First-principles data

Compound; Symmetry; System; measured; Functional; Remark; Result
tetragonal F2 Ge2 O1; P4_2/nmc; -; -; PBE0@PBE; -; calculated band gap 4.6 eV
orthorhombic Nb3 Pd4 Si4; Immm; -; -; HSE12s; -; density of states within about 0.4 eV of the Fermi level 0.399 states/eV per atom
rhombohedral La1 Mg2 O6 Ta1; R-3; pressure: 10 GPa; -; DFT (r2SCAN); -; median energy of the optical transitions 9.259 eV
Sn3Ge5S8; Cm; Cm order with 38% unlike pairs; -; SOGGA; doubtful: it includes the strain energy of another functional's geometry; formation energy -0.3 eV/atom
rhombohedral Cd3 Pb2 Se3 Te2; R3m; -; -; DFT (PBEsol); -; formation energy -0.3 eV/atom
orthorhombic Co1 Hf1 Si1; Pnma; -; -; DFT (PBEsol); -; volume 14 Å³/atom
MgInSnPb; P4mm; -; -; DFT (PBEsol); -; lowest optical phonon at the zone centre (negative if imaginary) 33.08 cm⁻¹
trigonal ordered In4.5Al1.5O; P-3m1; -; -; PET-OMat-S (machine-learned potential); -; lowest optical phonon at the zone centre (negative if imaginary) -38.45 cm⁻¹
tetragonal Au1 Hf8 Ru3; P4/mmm; -; -; DFT (r2SCAN); -; formation energy -0.5 eV/atom
orthorhombic O8 U3; Cmmm; Cmmm symmetry prior to relaxation; O8 U3 (Amm2): band gap 1.89 eV (film, UV-vis spectroscopy); hybrid DFT (HSE06); doubtful; calculated band gap 1.5 eV
orthorhombic Ag5 Au1 La4; Amm2; -; -; DFT (r2SCAN); -; bulk modulus 54 GPa
orthorhombic Mo14 Nb1 Ti1; Cmmm; uniaxial strain ∥ [001]: -1.5%; -; DFT (r2SCAN); -; "lattice constant a 6.346 Å; lattice constant b 9.019 Å; lattice constant c 8.794 Å; density 9.792 g/cm³; mean distance to the nearest neighbour 2.703 Å; shortest distance from Ti to its first shell of neighbours 2.740 Å"
trigonal C8 Si5 V3; P3m1; -; -; PET-OMat-S (machine-learned potential); -; "shear modulus (Hill average) 95.73 GPa; Young's modulus (Hill average) 246.9 GPa; elastic constant C11 370.0 GPa; elastic constant C12 105.2 GPa; elastic constant C13 110.4 GPa; elastic constant C33 367.8 GPa"
Ca2RhZnO6; C2/m; at 5 GPa; -; DFT (r2SCAN); -; "lattice constant a 9.313 Å; lattice constant b 5.377 Å; lattice constant c 5.484 Å; density 5.100 g/cm³; mean distance to the nearest neighbour 1.998 Å; shortest distance from Rh to its first shell of neighbours 1.914 Å"
hexagonal Cl2 F1 La1; P6_3/mmc; under biaxial strain of +0.8% in the (0001) plane; -; SevenNet-l3i5+D3(BJ) (machine-learned potential); -; "energy relative to the unstrained cell 1.416 meV/atom; mean in-plane stress, positive in tension 1.158 GPa"
rhombohedral In2 S3; R-3c; strained +1.8% in shear between [11-20] and [1-100]; -; BEEF-vdW; -; hole mass (harmonic mean over directions) 0.716 m_e